Computed values

## BiLa3O6 in P-3m1, No. 164
HSE06 hybrid DFT results
calculated band gap: 3.42 eV

## Cs2MgTe2O6 in R-3m, No. 166
r2SCAN+rVV10 results
calculated band gap: 4.26 eV

## titanium oxyfluoride in Cmcm, No. 63
HSE06 hybrid DFT results
calculated band gap: 4.15 eV
measured: TiOF2 (cubic, Pm-3m): band gap 2.97 eV (powder, UV-Vis diffuse reflectance)

## Sn2LiRbO3 in R-3c, No. 167
evGW0 results
calculated band gap: 3.25 eV

## In7Te10 in R32, No. 155
r2SCAN+rVV10 results
calculated band gap: 1.35 eV

## Mg2CuSbS4 in R3m, No. 160
r2SCAN+rVV10 results
calculated band gap: 0.81 eV

## LiGeTaO5 in Cc
G0W0 with spin-orbit coupling results
calculated band gap: 6.25 eV

## Sn2AgF5 in I4/mmm, No. 139
HSE06 hybrid DFT results
calculated band gap: 4.28 eV

## K2PtCl6-type thallium zirconium chloride
HSE06 hybrid DFT results
calculated band gap: 4.52 eV

## AgTbTe2 in P212121, No. 19
HSE06 hybrid DFT results
remark: 4f levels left out
calculated band gap: 1.25 eV

## CaTl2O2 in R-3m, No. 166
HSE06 hybrid DFT results
calculated band gap: 2.48 eV

## MgBeF4 in I-4
HSE06 hybrid DFT results
calculated band gap: 9.07 eV

## lithium pertechnetate in Fd-3m, No. 227
DFT (PBEsol) results
calculated band gap: 3.33 eV

## Ta3NaS6 in R32, No. 155
r2SCAN+rVV10 results
calculated band gap: 0.00 eV

## Zr2BBr2 in R-3m, No. 166
r2SCAN+rVV10 results
calculated band gap: 0.00 eV

## malayaite (SnCaSiO5)
HSE06 hybrid DFT results
calculated band gap: 5.33 eV

## HfIn2S5 in P-3m1, No. 164
HSE06 hybrid DFT results
calculated band gap: 1.39 eV

## TaCsB2O6 in Amm2, No. 38
DFT (PBEsol) results
calculated band gap: 3.30 eV

## K2NiS2 in Immm, start: r²SCAN
GW (G0W0 from r2SCAN) results
calculated band gap: 1.95 eV

## Ta2CdBi2O9 in I4/mmm, No. 139
r2SCAN meta-GGA results
calculated band gap: 2.00 eV

## ZnGeN2 in I-42d
HSE06 hybrid DFT results
calculated band gap: 3.02 eV
measured: ZnGeN2 (orthorhombic, Pna21): band gap 3.3 eV (direct)

## rock-salt LaTe in Fm-3m
r2SCAN meta-GGA results
calculated band gap: 0.00 eV
measured: band gap 0 eV (NaCl type, a metal, no gap)

## thallium chloride in Cmmm, No. 65
DD-r2SCANH with spin-orbit coupling results
calculated band gap: 3.07 eV
measured: TlCl (Pm-3m): band gap 3.2 eV (single crystal, luminescence excitation spectra)

## SnK2As2S6 in P-3, No. 147
HSE06 hybrid DFT results
calculated band gap: 1.83 eV
measured: band gap 1.89 eV (powder, diffuse reflectance)

## MgNi2Zn in I4/mmm
r2SCAN meta-GGA results
calculated band gap: 0.00 eV

## SnGaSbO6 in P312, No. 149
HSE06 hybrid DFT results
calculated band gap: 3.07 eV

## Cd2Au4Ca in I4/mmm, No. 139
r2SCAN+rVV10 results
calculated band gap: 0.00 eV

## Nb4K2O11 in Cm, No. 8
r2SCAN meta-GGA results
calculated band gap: 2.05 eV

## Sn3AuNa2 in P63/mmc, No. 194
DFT (PBEsol) results
calculated band gap: 0.00 eV

## ZnNH in P213
HSE06 hybrid DFT results
calculated band gap: 3.00 eV

## AgTiO2F in Ima2
HSE06 hybrid DFT results
calculated band gap: 3.08 eV

## lithium niobate in Pnma, No. 62
HSE06 hybrid DFT results
calculated band gap: 3.98 eV
measured: LiNbO3 (R3c): optical gap 3.78 eV (single crystal, indirect, non-reduced crystal, optical absorption)